Simulation summary

| Crystal | Space group | System | Functional | Remark | Result | observed |
|---|---|---|---|---|---|---|
| hexagonal NiSe | No. 194 | external pressure of 2.5 GPa | PET-OMat-S (machine-learned potential) | - | lowest Γ-point phonon frequency excluding acoustic modes (imaginary reported as negative) 107.8 1/cm | - |
| orthorhombic TiNiSi | Pnma | +2% biaxial strain in the (001) plane | DFT-r2SCAN | - | calculated energy gap 0.00 eV | - |
| HfNbN<sub>2</sub> | No. 5 | - | DFT-r2SCAN | - | mass density 11.12 g cm⁻³; mean distance to the closest neighbouring atom 2.183 angstrom; lattice parameter along the a axis 10.89 angstrom; unit-cell edge length b 6.408 angstrom; lattice constant c 5.446 angstrom; angle β between the conventional lattice vectors a and c 109.7 degrees | - |
| Rb3LiGe4 | Pnma | - | PET-OMat-S+D3(BJ) (machine-learned potential) | - | volume 31.2 Å^3/atom | - |
| MgO | Fm-3m | +3% biaxial strain in the (001) plane | DFT-PBE | - | lowest Γ-point phonon frequency excluding acoustic modes (imaginary reported as negative) 274.8 1/cm; average high-frequency dielectric constant 3.294; zero-frequency electronic refractive index (directional average) 1.815; birefringence Δn (n<sub>e</sub> − n<sub>o</sub>) -0.030 | unstrained MgO (Fm-3m): refractive index 1.74 (at 589 nm); unstrained MgO (NaCl type, Fm-3m): electronic permittivity 2.95 (infrared reflectivity oscillator fit) |
| CaTi<sub>2</sub>Pb<sub>2</sub> | No. 129 | external pressure of 2 GPa | DFT-PBEsol | - | volume 24.4 Å^3/atom | - |
| YScInN3 | Cm | - | PET-OMat-S (machine-learned potential) | - | lowest Γ-point phonon frequency excluding acoustic modes (imaginary reported as negative) 97.30 1/cm | - |
| CaCu<sub>2</sub>O<sub>2</sub> | No. 141 | biaxial ε<sub>∥</sub> = +2%, (001) plane | PET-OMat-S+D3(BJ) (machine-learned potential) | - | strain energy 3.125 meV/atom; half-trace of the in-plane stress tensor (compression negative) 1.883 GPa | - |
| K<sub>4</sub>PbO<sub>4</sub> | No. 2 | external pressure of 1 GPa | DFT-PBE | - | calculated smallest valence-to-conduction band gap at the same k-point 1.808 eV | - |
| Ga<sub>3</sub>PAs<sub>2</sub> | No. 8 | - | DFT-PBE | - | ΔH<sub>f</sub> -0.37 eV per atom | - |
| MnHgS<sub>2</sub> | No. 115 | - | RPBE | not the ground state | maximum atom-resolved spin moment 4.235 μB | - |
| ordered Ga<sub>0.5</sub>Al<sub>0.5</sub>N | No. 160 | biaxial ε<sub>∥</sub> = +2%, (11-20) plane | DFT-PBEsol | - | lattice parameter along the a axis 3.178 angstrom; lattice constant c 15.68 angstrom; mass density 4.599 g cm⁻³; mean distance to the closest neighbouring atom 1.924 angstrom; shortest bond length from N to its first coordination sphere 1.916 angstrom; maximum first-shell bond length around nitrogen 1.986 angstrom | - |
| MgZn<sub>2</sub>O<sub>3</sub> | No. 119 | biaxial ε<sub>∥</sub> = +0.5%, (100) plane | HSE06@PBE | - | calculated smallest valence-to-conduction band gap at the same k-point 3.204 eV | MgZn2O3 (alloy, P63mc): band gap 3.99 eV (film, optical transmission) |
| Cd<sub>5</sub>SnS<sub>2</sub>Se<sub>4</sub> | No. 156 | - | PBE0@PBE | - | calculated energy gap 1.88 eV | - |
| cubic perovskite PbSnO3 | Pm-3m | - | DFT-PBE | - | calculated energy gap 1.08 eV | PbSnO3 (Fd-3m): band gap 2.8 eV (powder, UV-vis diffuse reflectance) |
| NaBiTeSe | P3m1 | P3m1 order with 67% unlike pairs | PBE+D3 | - | energy measured from that of the P3m1 ordering with an unlike-pair fraction of 33% -11.55 meV/atom | - |
| Ga<sub>3</sub>B<sub>2</sub>P<sub>5</sub> | No. 160 | - | DFT (LDA) | - | hole effective mass (harmonic mean over directions) 0.244 m₀ | - |
| ordered Sc<sub>0.5</sub>Al<sub>0.5</sub>N | No. 8 | lattice fixed to that of InAlN<sub>2</sub> | DFT-PBEsol | - | static dielectric constant ε<sub>0</sub> 11.9 | - |
| HfCd2 | P63/mmc | - | DFT-PBEsol | - | volume 20.1 Å^3/atom | - |
| BaSrLaRuO<sub>6</sub> | No. 146 | (0001) biaxial strain, ε<sub>∥</sub> = -4.5%, ε<sub>⊥</sub> = 0 | HSE06@PBE | - | maximum atom-resolved spin moment 1.983 μB | - |
| Ga3AlN4 | Amm2 | -1% uniaxial strain along [010] | DFT-PBEsol | - | volume 11.1 Å^3/atom | - |
| spinel Co<sub>3</sub>O<sub>4</sub> | - | biaxial ε<sub>∥</sub> = +0.8%, (111) plane | DFT-PBEsol | - | volume 9.1 Å^3/atom | unstrained Co3O4 (Fd-3m): volume 9.43 Å³/atom (301 K, diffraction) |
| NaCa2LaTi4O12 | P-42m | +0.8% biaxial strain in the (100) plane | HSE06+D3(BJ)-ATM | - | calculated energy gap 3.32 eV | - |
| CdI<sub>2</sub> | - | free-standing 2D crystal, both in-plane lattice constants changed by -3% | PBEsol+D3 | - | electron affinity χ 3.49 eV | - |